Simulation summary

At the GGA-PBEsol level, NbZr<sub>2</sub>HfO<sub>8</sub> in R-3m (at 5 GPa) shows a lattice constant a of 3.534 Å, a lattice constant c of 34.59 Å, a density of 7.748 g/cm³, a mean distance to the nearest neighbour of 2.149 Å, a shortest distance from Hf to its first shell of neighbours of 2.160 Å and a longest distance from Hf to its first shell of neighbours of 2.162 Å.

According to GGA-PBE, Fe<sub>11</sub>CrSi<sub>4</sub> in R-3m has a lattice constant a of 3.953 Å and a lattice constant c of 38.70 Å.

According to r2SCAN meta-GGA, Co<sub>2</sub>LaB<sub>2</sub> in I4/mmm (+1.6% biaxial strain in the (001) plane) has a lattice constant a of 3.640 Å, a lattice constant c of 10.13 Å, a density of 6.887 g/cm³, a mean distance to the nearest neighbour of 2.213 Å, a shortest distance from La to its first shell of neighbours of 3.097 Å and a longest distance from La to its first shell of neighbours of 3.640 Å. When unstrained Co2LaB2 (I4/mmm) is measured, a = 3.611, c = 10.205 Å (300 K, synchrotron powder XRD).

According to GGA-PBE, InBP<sub>2</sub> in R3m (-1% biaxial strain in the (0001) plane) has a lattice constant a of 3.646 Å, a lattice constant c of 18.99 Å, a density of 4.274 g/cm³, a mean distance to the nearest neighbour of 2.130 Å, a shortest distance from In to its first shell of neighbours of 2.445 Å and a longest distance from In to its first shell of neighbours of 2.540 Å.

According to r2SCAN meta-GGA, Fe3CoB4 in Pm has a lattice constant a of 3.986 Å, a lattice constant b of 2.938 Å, a lattice constant c of 5.440 Å, a density of 7.030 g/cm³, a mean distance to the nearest neighbour of 1.954 Å and a β of the conventional cell of 91.01 °.

According to GGA-PBE, TiAl<sub>2</sub>SrO<sub>6</sub> in Imm2 (-1% biaxial strain in the (010) plane) has a lattice constant a of 5.381 Å, a lattice constant b of 7.569 Å, a lattice constant c of 5.098 Å, a density of 4.566 g/cm³, a mean distance to the nearest neighbour of 1.919 Å and a shortest distance from Sr to its first shell of neighbours of 2.267 Å.

At the r2SCAN meta-GGA level, TlSe-type InGaSe2 in I4/mcm shows a lattice constant a of 8.119 Å, a lattice constant c of 6.332 Å, a density of 5.450 g/cm³, a mean distance to the nearest neighbour of 2.617 Å, a shortest distance from Ga to its first shell of neighbours of 2.434 Å and a longest distance from Ga to its first shell of neighbours of 2.434 Å. When it is measured, a = 8.051, c = 6.317 Å (X-ray diffraction).

According to GGA-PBE, Si<sub>3</sub>C<sub>5</sub> in P-43m has a lattice constant a of 4.202 Å, a density of 3.230 g/cm³, a mean distance to the nearest neighbour of 1.746 Å, a shortest distance from C to its first shell of neighbours of 1.668 Å and a longest distance from C to its first shell of neighbours of 1.876 Å.